DFT results

Compound	Symmetry	Case	Functional	Remark	Result	observed
trigonal InAl₂N₃	P3m1	(11-20) surface plane, film thickness 9.8 Å	HSE06@PBE	-	ionization energy 6.02 eV	-
antifluorite Li₂Te	Fm-3m	(111) surface plane, film thickness 7.4 Å	HSE06@PBE	-	theoretical minimum direct energy gap 3.799 eV	-
rutile VO2	P42/mnm	-	LDA	-	magnetization M 0.32 μ_B/atom	-
tetragonal Fe₂CoNi	P4/mmm	(110) surface plane, film thickness 6.8 Å	WC	-	magnetization M 1.74 μ_B/atom	-
coesite (SiO₂)	-	-	PBEsol	-	length of lattice vector a 7.182 angstrom; b-axis length 12.45 angstrom; lattice constant c 7.166 angstrom; β angle of the conventional unit cell 119.6 deg	a = 7.143, c = 12.36 Å (coesite, 296 K, monoclinic setting with gamma = 120 deg, X-ray diffraction, on the paper's own axes)
HfTiS6	-	sheet	PET-OMat-S (machine-learned potential)	-	highest Γ-point phonon frequency of the simulation cell 547.8 1/cm; E_mix (reference: HfS₃ and TiS₃ sheets of the same type) 12.05 meV atom⁻¹	-
monoclinic YInGa₂Al₂N₆	Cm	-	PBE	-	formation energy from the elements -0.86 eV atom⁻¹	-
cubic ordered Mg₀.₇₅Zn₀.₂₅S	Pm-3m	In-for-Mg substitution (In_Mg), with 16.7% indium	PBE	-	length of lattice vector a 5.258 angstrom; mean distance between the dopant and its 6 nearest neighbours 2.674 angstrom; ΔV_atom/V_atom 3.669 %	-
monoclinic Os₂P₂NCl	Pc	(010) surface plane, film thickness 11.2 Å	LDA	-	mean distance to the closest neighbouring atom 2.048 angstrom; slab thickness between the outermost nuclei 11.87 angstrom; minimum interatomic distance 1.694 angstrom	-
hexagonal LuAl₃	P6₃/mmc	-	LDA (VWN)	-	D(E) averaged from about 0.2 eV below to about 0.2 eV above EF 0.362 states/eV per atom	-
tetragonal CeNi₂Ge₂	I4/mmm	(100) surface plane, film thickness 8.2 Å	PBEsol	-	E_vac − EF 4.01 eV	-
TiCrBr₆	-	nanosheet	PBE	doubtful: it includes the strain energy of another functional's geometry	formation energy from the elements -1.12 eV atom⁻¹	-
orthorhombic ordered GaP₀.₅Sb₀.₅	Pmn2₁	(100) surface plane, film thickness 8.3 Å	PBE	-	ionization energy 5.09 eV	-
monoclinic Bi₂TeSSe	Pm	-	RPBE+D3	-	CBM effective mass 0.17 m₀	-
Bi2Sb2Se3Te3	Cm	-	PBE+D3(BJ)	-	formation energy from the elements -0.25 eV atom⁻¹	-
WMo4	I4/m	(110) surface, 4.9 Å film	LDA	-	surface formation energy 3.64 J/m²	-
orthorhombic CaBaZr₂O₆	Amm2	-	SevenNet-0 (machine-learned potential)	-	formation energy from the elements -3.22 eV atom⁻¹	-
B1 NbC	-	(110) surface plane, film thickness 11.0 Å	r2SCAN	-	D(E) averaged from about 0.2 eV below to about 0.2 eV above EF 0.369 states/eV per atom	-
anti-rutile Ti₂N	-	(100) surface plane, film thickness 9.8 Å	PBEsol	-	D(E) averaged from about 0.2 eV below to about 0.2 eV above EF 1.050 states/eV per atom	-
cubic Ru₂CoSn	Fm-3m	-	PBE	-	D(E) averaged from about 0.2 eV below to about 0.2 eV above EF 1.589 states/eV per atom; mean carrier speed at the Fermi energy 2.046 10⁵ m/s; DOS spin polarization near EF -32.76 %; largest atomic spin magnetic moment 1.943 Bohr magnetons	-
Fe3Co3O8	R-3m	Ni substituting for Fe (6-fold site), 1 in 6	PBEsol	doubtful	length of lattice vector a 5.689 angstrom; lattice constant c 13.95 angstrom; mean distance between the dopant and its 6 nearest neighbours 1.976 angstrom; ΔV_atom/V_atom 0.249 %	-
tetragonal ZrGeO₄	I4₁/a	-	PBEsol	-	cell volume per atom 10.4 Å3/atom	volume = 10.41 Å³/atom (diffraction)
rhombohedral MgCdSSe	R3m	(11-20) surface plane, film thickness 6.2 Å	PBE+D4	-	electron affinity χ 3.70 eV	-
triclinic Bi₃SbSe₃Te₃	P1	Ti-for-Bi substitution (Ti_Bi) (site 1 of 3), 1/9 substitution	LDA	doubtful: the moment doesn't fit the electron count, so bands are partly filled on this k-mesh	theoretical widest band gap in the vicinity of the Fermi level 0.576 eV; theoretical occupied-unoccupied gap 0.000 eV	-